Ga₃Nb₅ in I4/mcm, tetragonal, (210) face; DFT (r2SCAN); surface energy σ 2.41 J/m²
Cu3SeBr2 in Imm2; linear response in r2SCAN; EPC constant λ 0.28
LaMgO₆SrTa in Pc, monoclinic, (011) face; DFT (r2SCAN); surface energy σ 1.49 J/m²
orthorhombic barium indium oxide; r2SCANh; calculated lowest direct bandgap 2.13 eV; calculated E_g^SOC 2.13 eV; mass density 6.38 g/cm³; signed distance to the hull of all other phases (positive above) 0 meV per atom [observed: optical gap = 2.94 eV (at an unstated temperature, by diffuse reflectance spectroscopy, on a polycrystal)]
BaN in C2/m, monoclinic; rev-vdW-DF2; total magnetic moment per atom 0.00 Bohr magnetons per atom
Gd₂MoO₆ in I4₁/acd, tetragonal; HSE06, on the structure from r2SCAN+U, of the electrons alone, at long wavelengths; refractive index n 2.032; optical anisotropy Δn 0.002
zirconium oxide in P2₁/m, monoclinic; Boltzmann equation in r2SCAN; coherence fraction κ_C/(κ_P + κ_C) at 300 K from r2SCAN BTE calculations 2.00 %; κ_ph anisotropy ratio (max/min, 300 K, r2SCAN-BTE) 1.25; smallest eigenvalue of the κ_L tensor at 300 K (r2SCAN-BTE) 11.93 W/(m·K); r2SCAN BTE mode-averaged phonon linewidth normalized by frequency at 300 K 1.81 %; Tr(κ_L)/3 (r2SCAN, T = 300 K) 13.54 W/(m·K) [observed: ZrO2 (phase not stated): thermal conductivity = 2 W/(m K) (273 to 1473 K)]
As₅Li₁₁Ti in Cm, monoclinic; DFT (r2SCAN); bulk modulus K 35 GPa
ZnInSbTe in R3m; HSE06+D3; volume per atom 30.7 Å^3/atom
knebelite (FeMnO₄Si), temperature: 300; r2SCAN+U (remark: without scattering by spins); maximum directional κ_L at 300 K from the r2SCAN+U phonon Boltzmann transport equation 4.43 W/(m·K); r2SCAN+U BTE mean phonon thermal conductivity at 300 K neglecting phonon-isotope scattering 3.63 W/(m·K); r2SCAN+U phonon thermal conductivity in the a direction at 300 K from Boltzmann transport theory 2.22 W/(m·K); κ_lat,b (300 K, BTE, r²SCAN+U) 4.43 W/(m·K); lattice thermal conductivity along the c axis at 300 K (BTE, r2SCAN+U) 4.17 W/(m·K)
MoSeTe in P3̄m1, trigonal; r2SCAN+rVV10; G 22 GPa; Young's modulus E 56 GPa
CdFe₂Sc₆ in Immm, orthorhombic; DFT (r2SCAN); mean Sc 2p3/2 core-level shift due to screening -0.16 eV